LuCuW2O8 (space group P-1)
functional: a learned potential, quasi-harmonic to first order, on a structure that the potential relaxed and DFT didn't
αL (directional avg., 300 K, ML potential): 2.2 ppm/°C
average linear CTE (300–1000 K, MLIP): 3.1 ppm/°C
Grüneisen γ (300 K, ML potential): 0.25
MLIP-predicted isochoric thermal pressure coefficient at 300 K: 0.62 MPa/K

orthorhombic rubidium gold uranium selenide RbAuUSe3 (space group Cmcm, #63)
functional: r2SCAN+rVV10
remark: the magnetic order is undecided
net spin moment: 0.33 μB/atom

D023 zirconium trialuminide
functional: DFT (PBE)
formation energy from the elements: -0.49 eV/atom
lab value: formation enthalpy = -196 kJ/mol, or -0.5079 eV/atom (Knudsen effusion)

KCN (space group I4mm)
functional: PBE0
computed Eg (direct): 7.49 eV
theoretical density: 1.57 g cm⁻³
lab value: KCN (Fm-3m): density = 1520 kg/m³, or 1.52 g/cm³ (289 K)

orthorhombic vanadium technetium boride V3TcB4 (space group Pmm2, #25)
functional: r2SCAN meta-GGA
theoretical density: 6.67 g cm⁻³
signed distance to the hull of all other phases (positive above): -6 meV per atom
cohesion energy: 6.43 eV/atom
electronic DOS g(EF): 0.44 per eV per atom

rhombohedral lithium yttrium copper selenide LiY2CuSe4 (space group R3m, #160)
functional: mBJ
computed mBJ band gap: 1.49 eV

monoclinic scandium zirconium chloride Sc2ZrCl4 (space group P2_1/m, #11)
functional: r2SCAN meta-GGA
signed distance to the hull of all other phases (positive above): 9 meV per atom

orthorhombic MnFe2SiN4 (space group P222_1, #17), element: Fe
functional: r2SCAN meta-GGA
maximum isomer shift difference Δδ between ⁵⁷Fe sites: 0.02 mm/s
⁵⁷Fe Mössbauer quadrupole splitting ΔEQ: 1.57 mm/s

Ti7O10 (space group C2/m)
functional: r2SCAN meta-GGA
formation energy from the elements: -3.10 eV/atom

orthorhombic K2LiBi intermetallic (space group Cmcm, #63)
functional: r2SCAN meta-GGA
net spin moment: 0.00 μB/atom

LiCaCoF6 (space group P-31c)
functional: r2SCAN meta-GGA
site magnetic moment (max.): 3.12 Bohr magnetons
μ0M: 0.00 T

monoclinic ordered KGe0.5Si0.5 (space group C2/c, #15)
functional: r2SCAN meta-GGA
formation energy from the elements: -0.20 eV/atom